DFT results

HSE06+BSE run on Mg4InGaP2N8 (Pm) finished: n_BSE(589 nm) = 2.243
HSE06+BSE run on MgZnO₂ (P4/nmm), under 4.5 GPa finished: n_BSE(589 nm) = 1.984
HSE06+BSE run on GaAl₂N₃ (I4̄m2), -4.5% [001] uniaxial strain finished: n_BSE(589 nm) = 2.307; vs expt.: GaAl2N3 (alloy, P63mc): refractive index 2.211 (film, along c, prism coupling at 632.8 nm)
HSE06+BSE run on SrMgSSe (R3m) finished: n_BSE(589 nm) = 2.561
HSE06+BSE run on BeMg₃SeTeS₂ (Cm), -0.8% [010] uniaxial strain finished: n_BSE(589 nm) = 2.501
HSE06+BSE run on GaAl₂BN₄ (I4̄), under 8 GPa finished: n_BSE(589 nm) = 2.265
HSE06+BSE run on AlB₂N₃ (P3m1), under 2.5 GPa finished: n_BSE(589 nm) = 2.210
HSE06+BSE run on Mg₄ZnO₅ (I4/m) finished: n_BSE(589 nm) = 1.838
HSE06+BSE run on FrKI₂ (R3̄m), biaxially strained by +3% in the (0001) plane, cell otherwise fixed finished: n_BSE(589 nm) = 1.923
HSE06+BSE run on MgAl2O4 spinel (Fd-3m), -1.5% uniaxial strain along [111] finished: n_BSE(589 nm) = 1.773; vs expt.: unstrained MgAl2O4 (Fd-3m): refractive index 1.712 (powder, at 589 nm, grain immersion in white light)
HSE06+BSE run on Ba₃MgO₄ (Pmmm) finished: n_BSE(589 nm) = 2.138
HSE06+BSE run on AgAlO2 (P63/mmc), +2% uniaxial strain along [0001] finished: n_BSE(589 nm) = 2.494
HSE06+BSE run on MgBi₂HfO₆ (R3), +3% shear, axes [112̄0] and [0001] finished: n_BSE(589 nm) = 2.487
HSE06+BSE run on Al₂PAs (R3m) finished: n_BSE(589 nm) = 3.257
HSE06+BSE run on HfSn₃O₈ (C222) finished: n_BSE(589 nm) = 1.999
HSE06+BSE run on BN (F4̄3m), +1.5% shear, axes [110] and [001] finished: n_BSE(589 nm) = 2.249; vs expt.: unstrained BN (cubic, F-43m): refractive index 2.12
HSE06+BSE run on triclinic CaGe₂O₅, biaxial ε∥ = +1%, (100) plane finished: n_BSE(589 nm) = 1.903
HSE06+BSE run on cubic perovskite BaSiO₃ finished: n_BSE(589 nm) = 2.141; vs expt.: BaSiO3 (P212121): refractive index 1.67
HSE06+BSE run on Ba₂IBr₃ (P4̄m2) finished: n_BSE(589 nm) = 2.055
HSE06+BSE run on Ga₂AlBN₄ (P4̄2m), +1.5% shear, axes [100] and [001] finished: n_BSE(589 nm) = 2.402
G0W0+BSE run on Ruddlesden-Popper Ba₂SnO₄ (I4/mmm), -0.5% [001] uniaxial strain finished: n_BSE(589 nm) = 2.079
HSE06+BSE run on AlGa2PO7 (Cm) finished: n_BSE(589 nm) = 1.790
G0W0+BSE run on C4S6 (P21/c) finished: n_BSE(589 nm) = 2.453
G0W0+BSE run on LiZn2AlO4 (I-42m) finished: n_BSE(589 nm) = 1.784
HSE06+BSE run on GeSiO4 (Cmmm), at 3 GPa finished: n_BSE(589 nm) = 1.921
HSE06+BSE run on MgTe (R3m) finished: n_BSE(589 nm) = 2.774
HSE06+BSE run on Sc₃LuO₆ (P3m1) finished: n_BSE(589 nm) = 2.231
HSE06+BSE run on CaMgO2 (Pmmn) finished: n_BSE(589 nm) = 1.954
HSE06+BSE run on wurtzite AlN (P6₃mc) finished: n_BSE(589 nm) = 2.175; vs expt.: refractive index 2.15 (at 413.3 nm)
G0W0+BSE run on Ba₂OTe (P4/nmm) finished: n_BSE(589 nm) = 2.372
HSE06+BSE run on Zn₂SiO₄ phase II, under 9 GPa finished: n_BSE(589 nm) = 1.832; vs expt.: Zn2SiO4 (willemite, R-3) at ambient pressure: refractive index 1.691 (at 589 nm)
HSE06+BSE run on BiInO3 (Pna21), +1.5% biaxial strain in the (010) plane finished: n_BSE(589 nm) = 2.542